Task: estimate the r2SCAN+rVV10 result for Li2ZrCl6 (space group R-3, no. 148).
Answer: mean atomic volume 22.3 Å^3/atom

Q: What does DFT (PBE) give for Pd13Ga5 (space group C2/m, no. 12)?
A: The mean atomic volume is 15.1 Å^3/atom.

Q: What does r2SCAN+rVV10 give for LiAuF6 (space group R-3)?
A: The mean atomic volume is 11.6 Å^3/atom.

Q: What does HSE06 hybrid DFT give for Mg2AsN3 (space group Cmc21)?
A: The mean atomic volume is 11.9 Å^3/atom.

Task: estimate the optB86b-vdW result for Hg2PdI6 (space group P-1, no. 2).
Answer: mean atomic volume 37.0 Å^3/atom

Q: What does DFT (PBE) give for Cs2SiSe3 (space group C2/m, no. 12)?
A: The mean atomic volume is 39.6 Å^3/atom.

Task: estimate the r2SCAN meta-GGA result for WRe3N (space group P6_3mc, no. 186).
Answer: mean atomic volume 12.9 Å^3/atom

Experimentally, KCuTe (P63/mmc) has a volume of 28.57 Å³/atom (diffraction).
Task: estimate the DFT (PBE) result for KCuTe (space group P6_3/mmc, no. 194).
Answer: mean atomic volume 29.7 Å^3/atom

Task: estimate the r2SCAN+rVV10 result for Li(NH3)Cl (space group Pmn2_1, no. 31).
Answer: mean atomic volume 11.9 Å^3/atom

Experimentally, RbFeCl4 (Pnma) has a volume of 31.08 Å³/atom (293 K, diffraction).
Q: What does r2SCAN+U+rVV10 give for RbFeCl4 (space group Amm2, no. 38)?
A: The mean atomic volume is 28.3 Å^3/atom.

In experiments on Rb2NaMnF6 (I4/mmm), the volume is 15.15 Å³/atom (diffraction).
Task: estimate the r2SCAN+U+rVV10 result for Rb2NaMnF6 (space group I4/mmm).
Answer: mean atomic volume 14.7 Å^3/atom

When Na2S (Fm-3m) is measured, the volume is 23.39 Å³/atom (diffraction).
Task: estimate the HSE06 hybrid DFT result for anticotunnite Na2S.
Answer: mean atomic volume 21.2 Å^3/atom

Q: What does r2SCAN+rVV10 give for TlBiO2Br (space group P4/mmm, no. 123)?
A: The mean atomic volume is 19.8 Å^3/atom.

Task: estimate the DFT (PBE) result for Ta4PtBe (space group P4/nbm, no. 125).
Answer: mean atomic volume 16.4 Å^3/atom

Task: estimate the r2SCAN meta-GGA result for KNaBe2H6 (space group I4/mmm).
Answer: mean atomic volume 12.0 Å^3/atom

Experimentally, Al(OH)3 (P21/c) has a volume of 7.39 Å³/atom (diffraction).
Q: What does r2SCAN meta-GGA give for Al(OH)3 (space group P2_12_12_1, no. 19)?
A: The mean atomic volume is 6.7 Å^3/atom.